CaTl3 [Pm-3m], (311) surface, 4.3 Å film; r²SCAN; mean NN distance 3.281 Å; height difference between the highest and lowest nuclei in the film 3.170 Å; minimum interatomic distance 3.180 Å
Ni2AlO4 [I41/amd], Zn substituting for Al, 1 in 4; LDA (remark: doubtful: it includes the strain energy of another functional's geometry); substitutional energy 3.44 eV
Sc3SnO [P4/mbm], (100) surface, 9.2 Å film; HSE06 (remark: doubtful: it includes the strain energy of another functional's geometry); surface energy 1.28 J/m^2
In4GaN5 [Imm2], (100) surface, 6.9 Å film; HSEsol; calculated minimum vertical band gap 1.548 eV [experiment: Ga0.2In0.8N (alloy, P63mc): band gap = 0.98 eV (film, 10 K, photoluminescence)]
YAuBi$_{2}$ [C2/m, No. 12], neutral missing Bi atom (12-fold site), 32-atom cell; r²SCAN; mean outward NN displacement Δr around the defect -0.063 Å; max. displacement of host atoms 0.188 Å
MgZnO$_{2}$ [P4/nmm, No. 129], (100) surface plane, 7.5 Å film; r²SCAN+rVV10; calculated minimum vertical band gap 1.065 eV [experiment: MgZnO2 (alloy, P63mc): band gap = 4.5 eV (film)]
AuCu$_{2}$Sn$_{3}$ [R$\bar{3}$, No. 148]; HSE06 (remark: doubtful: it includes the strain energy of another functional's geometry); ΔE$_{f}$ -0.06 eV atom⁻¹
V$_{2}$CGe [R3m, No. 160]; vdW-DF2; calculated energy gap 0.00 eV [experiment: V2CGe (MAX phase, P63/mmc): band gap = 0 eV (a metal, no gap)]
NbRuGe [P$\bar{6}$m2, No. 187], (11$\bar{2}$0) surface plane, 6.4 Å film; HSE12; E$_{vac}$ − E$_{F}$ 4.46 eV
ScGa$_{5}$Al$_{2}$N$_{8}$ [Cm, No. 8], Sn at the Ga position (site 5 of 5), 1 in 10; mBEEF (remark: doubtful: it includes the strain energy of another functional's geometry); substitutional energy 3.36 eV
Hf$_{2}$Zr$_{2}$NbN$_{5}$ [Imm2, No. 44], (010) surface plane, 6.8 Å film; GGA-PBEsol (remark: doubtful); density of states N(E) averaged over approximately E$_{F}$ ± 0.2 eV 0.376 states/eV per atom
RuAsSe [P2$_{1}$/c, No. 14], (110) surface plane, 8.2 Å film; HISS; ionization potential (IP) 5.59 eV